Q: What does HSE06 give for rhombohedral BaLaNO (space group R3m) (+1.5% biaxial strain in the (10-10) plane, other dimensions held)?
A: The lowest ω$_{opt}$(Γ) (< 0 if imaginary) is 51.20 1/cm.

Task: estimate the r2SCAN result for Ni3PdIn4 (space group Im-3m).
Answer: calculated band gap 0.0 eV

Q: What does PET-OMAD-S (machine-learned potential) give for tetragonal BeCu$_2$GeSe$_4$ (space group I-42m)?
A: The bulk modulus is 70 GPa.

Task: estimate the r2SCAN result for stannite Cu$_2$ZnSiTe$_4$ (-1.5% uniaxial strain along [110]).
Answer: lowest ω$_{opt}$(Γ) (< 0 if imaginary) 56.71 1/cm

Task: estimate the PET-OMat-S (machine-learned potential) result for CsNaZn2P2 (space group P-3m1).
Answer: VRH shear modulus G 26.34 GPa, Young's modulus E in the Hill approximation 64.55 GPa, elastic constant C$_{11}$ 117.3 GPa, elastic constant C$_{12}$ 33.45 GPa, elastic constant C$_{13}$ 10.64 GPa and elastic constant C$_{33}$ 48.98 GPa

Task: estimate the r2SCAN result for monoclinic BaSrMg$_4$As$_4$ (space group C2/m).
Answer: cell volume per atom 26 Å³/atom

In the lab, BeO (P63mc) shows a band gap of 10.6 eV.
Q: What does GAM give for hexagonal beryllium oxide (BeO) (space group P6$_3$/m)?
A: The calculated smallest direct gap is 6.058 eV.

In experiments on Pd (Fm-3m), the band gap is 0 eV (a metal, no gap).
Q: What does HSE06 give for rhombohedral palladium (Pd) (space group R-3m)?
A: The calculated band gap is 0.0 eV.

Task: estimate the r2SCAN result for Sc2NiZnSi2 (space group Pmm2).
Answer: N(E) within ~0.2 eV of E$_F$ 0.481 states/eV per atom, intraband plasma frequency ω$_p$ (isotropic average) 4.613 eV and direction-averaged ρλ 12.43 10⁻¹⁶ Ω m²

Task: estimate the PET-OMAD-S+D3(BJ) (machine-learned potential) result for rhombohedral Ga$_5$Al$_2$PAs$_6$ (space group R3m) (remark: without LO-TO splitting).
Answer: ω$_{max}$(Γ) 382 1/cm

In the lab, Li3Sb (Fm-3m) shows a volume of 17.64 Å³/atom (diffraction).
Q: What does PBEsol give for β-lithium antimonide?
A: The cell volume per atom is 17 Å³/atom.

Task: estimate the PBEsol result for monoclinic GaAlP$_2$ (space group P2/m).
Answer: E$_{form}$ -0.3 eV per atom